With r2SCAN, we obtain for a neutral H interstitial in NbRhCo4 [F-43m] (24-atom cell) a DOS within ~0.4 eV of E_F of 0.967 states/eV per atom, a spin polarisation in the vicinity of the Fermi level of -59.64 %, a total magnetic moment per cell of 27.07 Bohr magnetons and a maximum local spin moment of 1.791 Bohr magnetons.

Calculations on the (10-10) surface of BaRhPt2Ga4 [R-3m] (4.9 Å film) with HSE06 yield an electron work function of 4.0 eV.

Calculations on GdGa2(11-20) surface [P6/mmm] (film thickness 6.3 Å) with r2SCAN yield a DOS within ~0.2 eV of E_F of 0.763 states/eV per atom, a spin polarisation in the vicinity of the Fermi level of 12.70 % and a maximum local spin moment of 6.926 Bohr magnetons.

Calculations on La2Fe2O3S2(100) surface [I4/mmm] (film thickness 3.9 Å) with PBEsol yield an electron affinity χ of 4.5 eV.

Calculations on U2Rh2In [P4/mbm] with PBEsol yield a DOS within ~0.4 eV of E_F of 2.233 states/eV per atom, a spin polarisation in the vicinity of the Fermi level of 48.70 % and a maximum local spin moment of 1.176 Bohr magnetons.

With WC, we obtain for SrMgAl2Si2 [P-3m1] (remark: doubtful: it includes the strain energy of another functional's geometry) an excess enthalpy over a mechanical mixture of P6/mmm SrMgSi4 and P6/mmm SrMgAl4 of -94.40 meV per atom.

With PET-OMAD-S+D3(BJ) (machine-learned potential), we obtain for a two-dimensional (2D) nanosheet of Mo3S2Se3Te [Cm] (number of layers: 1) a cleavage energy of 0.9 J/m^2.

With AM05, we obtain for HfZr3Sb2P2(11-20) surface [P3m1] (film thickness 3.8 Å) (remark: doubtful: it includes the strain energy of another functional's geometry) a surface energy σ of 1.4 J/m^2.

With TASK, we obtain for CN [Pnnm] a theoretical band gap of 4.2 eV.

Calculations on BaSrAgSbO6 [I-4] with TM (remark: doubtful) yield an orientationally averaged effective hole mass (harmonic average) of 1.189 m_e.

With r2SCAN, we obtain for Ti3Cr2C2N3 [R-3m] a DOS within ~0.4 eV of E_F of 0.242 states/eV per atom, a spin polarisation in the vicinity of the Fermi level of -12.51 % and a maximum local spin moment of 2.347 Bohr magnetons.

Calculations on lead incorporated on the lithium sublattice (PbLi) (site 1 of 2) in Li2MgMnF6 [R3] (1 of 8 replaced) with WC (remark: doubtful: it includes the strain energy of another functional's geometry) yield a substitution energy of 5.4 eV.

With PET-OMat-S (machine-learned potential), we obtain for a neutral indium-on-arsenic antisite defect (InAs) (site 3 of 8) in In5Al3As8 [Pm] (32-atom supercell, elemental reference states) a defect formation energy of 2.3 eV.

With rVV10, we obtain for Sn5S6Se4 [P3m1] a theoretical largest gap near E_F of 0.477 eV and a theoretical E_LUMO − E_HOMO of 0.477 eV. Experimentally, SnS1.2Se0.8 (alloy, P-3m1) has an optical gap of 1.71 eV (300 K, piezoreflectance).

With r2SCAN, we obtain for Fe2Ni7 [P-31m] a formation energy per atom of 0.0 eV/atom.

With HSE06, we obtain for Sn2TiO4 [P42/mbc] a theoretical largest gap near E_F of 1.933 eV and a theoretical E_LUMO − E_HOMO of 1.933 eV. Experimentally, it has an optical gap of 1.5 eV (roughly, the onset of the photovoltage, at an unstated temperature, by surface photovoltage spectroscopy, on a powder).

Calculations on the (010) surface of BaTiO3 [C2/c] (10.8 Å film) with HSE06 yield a theoretical direct gap E_g,dir of 5.108 eV. Experiment gives bulk BaTiO3 (tetragonal, P4mm) a smallest direct gap of 3.13 eV (single crystal, 298 K, from k^2 extrapolation, optical absorption edge).

With HSE06, we obtain for HgGaAlS3Se [P1] a theoretical band gap of 2.6 eV.

With SevenNet-l3i5 (machine-learned potential), we obtain for the (0001) surface of Sc4IrNi2 [R-3m] (21.5 Å film) a surface energy σ of 0.6 J/m^2.

With SevenNet-0 (machine-learned potential), we obtain for HfZr5MnZn5 [Imm2] a cell volume per atom of 18 Å^3/atom.

Calculations on a (10-10) film of RbVBr3 (about 13 Å thick, with Cs for the outermost Rb) with HSE06 (remark: doubtful: this k-mesh is coarse for a metal) yield an electron affinity χ of 1.2 eV.

Calculations on nickel(III) phosphate [I41md] with TM yield a net magnetization of 0.2 μB per atom.

With r2SCAN, we obtain for phosphorus incorporated on the arsenic sublattice (PAs) in UCu2As2 [P-3m1] (1 of 18 replaced) (remark: doubtful: it includes the strain energy of another functional's geometry) a substitution energy of -0.4 eV.

Calculations on sodium incorporated on the aluminum sublattice (NaAl) in D0a Cu3Al (25% Na doping) with HSE06 yield a DOS within ~0.4 eV of E_F of 0.237 states/eV per atom.